First-principles data

- indium niobium molybdenum oxide (InNb₂MoO₆) (space group Amm2), (100) surface: r²SCAN vacuum work function 5.2 eV
- Co₃Ge₂As (space group Pnma): r²SCAN average volume per atom 13 Å³ per atom
- hafnium niobium antimonide (Hf₃Nb₂Sb₃) (space group I4cm): r²SCAN calculated density 10.84 g/cc, E_compound − E_competing phases 120 meV per atom, atomization energy per atom 5.35 eV atom⁻¹, electronic density of states at the Fermi level N(E_F) 0.51 per eV per atom
- Fe2Mo3O12 (space group P21/c): r²SCAN+U compression modulus 19 GPa
- intermetallic La₄RhSn₄ (space group C2/m), neutral missing Sn atom, in the tin-rich limit: r²SCAN defect formation enthalpy ΔH_f 2.0 eV
- lanthanum tantalum oxide (LaTa₃O₉) (space group P2₁/m): r²SCAN average volume per atom 13 Å³ per atom; vs experiment: LaTa3O9 (Pnma): volume = 12.11 Å³/atom (diffraction)
- vanadium oxide (V₃O) (space group C2/m): GGA-PBEsol modulus of rigidity 113 GPa, E-modulus 293 GPa
- RbIn4As3Te2 (space group P-4m2): the study of doping limits (r²SCAN, against HSE06's band edges) p-type Fermi level limit above E_v 0.08 eV, n-type pinning energy below the CBM -0.85 eV
- beta-MgMoO₄ (space group C2/m): r²SCAN formation enthalpy -2.5 eV atom⁻¹; vs experiment: formation enthalpy = -1400.1 kJ/mol (298 K)
- LiIn₂Al₂As₃Se₂ (space group I4̄m2): r²SCAN ion-clamped dielectric constant (r²SCAN) 7.45
- intermetallic LaAg₅ (space group P6/mmm): DFT-LDA average volume per atom 20 Å³ per atom
- wurtzite-derived Zn₂SbN₃: HSEsol formation enthalpy 0.0 eV atom⁻¹
- scandium gallium oxide (Sc₂Ga₄O₉) (space group C2/m), carriers: electrons: HSE m_e* (HSE06, lightest direction) 0.34 m_0, effective mass m* of electrons along the axis of largest mass from the HSE06 hybrid functional 0.74 m_0, assured HSE06 electron DOS effective mass 0.41 m_0, HSE06 conduction-band complexity factor 1, assured electron complexity factor (HSE06) 1, smallest HSE06 direct gap between the first and second conduction bands near the band edge 0.62 eV
- EuBi₁₁O₁₁(SO₃)₆F (space group P1), (101̄) surface: r²SCAN surface energy per unit area 0.3 J m⁻²
- promethium aluminum nitride (Pm₈Al₃N₆) (space group P3̄m1): r²SCAN compression modulus 113 GPa
- Cu2Si2S5 (space group Cmc21): r²SCAN+rVV10 net spin moment 0.0 μB/atom
- sodium gallium oxide (Na₃GaO₃) (space group P2₁/c): r²SCAN modulus of rigidity 25 GPa, E-modulus 65 GPa
- Y₂Si₂O₇ (space group Pnma): r²SCAN calculated density 4.09 g/cc, E_compound − E_competing phases 5 meV per atom, atomization energy per atom 6.91 eV atom⁻¹; vs experiment: Y2Si2O7 (phase not stated): density = 4.06 g/cm³
- thallium vanadium oxide (TlV₃O₈) (space group Cmcm): r²SCAN surface energy weighted by Wulff facet area fractions 0.33 J m⁻², area fraction of the dominant facet family in the Wulff shape 36 %, degree of flatness of the equilibrium particle shape 1.23, elongation of the Wulff shape 1.4, sphericity (Wulff construction) 0.90, nanoparticle formation energy (size 5 nm) -2.286 eV atom⁻¹
- Ba₅Zn₂(BO₃)₄F₂ (space group C2/c): HSE calculated energy band gap 5.5 eV
- potassium tantalum nitride (KTaN₂) (space group R3̄m), (0001) surface: r²SCAN surface energy per unit area 0.8 J m⁻²
- copper magnesium titanium oxide (Cu₂MgTiO₄) (space group C2/m): HSE formation enthalpy -2.1 eV atom⁻¹
- lithium nickel oxide (Li₂Ni₅O₆) (space group P3̄m1): r²SCAN+U+rVV10 calculated lowest direct bandgap 3.61 eV
- cesium tantalum molybdenum nitride (CsTa₇Mo₆N₁₈) (space group P6̄2m): r²SCAN+rVV10 net spin moment 0.0 μB/atom
- SnSi9 (space group P21), (301) surface: r²SCAN surface energy per unit area 1.3 J m⁻²
- Mn₃Al₂Ge₃O₁₂ (space group Ia3̄d), neutral missing O atom: r²SCAN+U change in total cell magnetization due to one vacancy 0.00 μB
- indium tungsten oxide (InW₂O₆) (space group Ima2): r²SCAN calculated density 6.96 g/cc, E_compound − E_competing phases 62 meV per atom, atomization energy per atom 5.96 eV atom⁻¹
- neodymium nickel oxide (Nd₂NiO₄) (space group P4₂/ncm): r²SCAN+U average volume per atom 13 Å³ per atom; vs experiment: volume = 12.93 Å³/atom (diffraction)
- TmZrGa4 (space group I-4m2): r²SCAN average volume per atom 19 Å³ per atom
- PdSiSe (space group P2₁3): r²SCAN compression modulus 119 GPa
- palladium gallium aluminum oxide (PdGa₅Al₃O₁₄) (space group R3): r²SCAN compression modulus 176 GPa
- ordered In₀.₂₅Al₀.₇₅P (space group P4̄3m): HSE calculated energy band gap 2.4 eV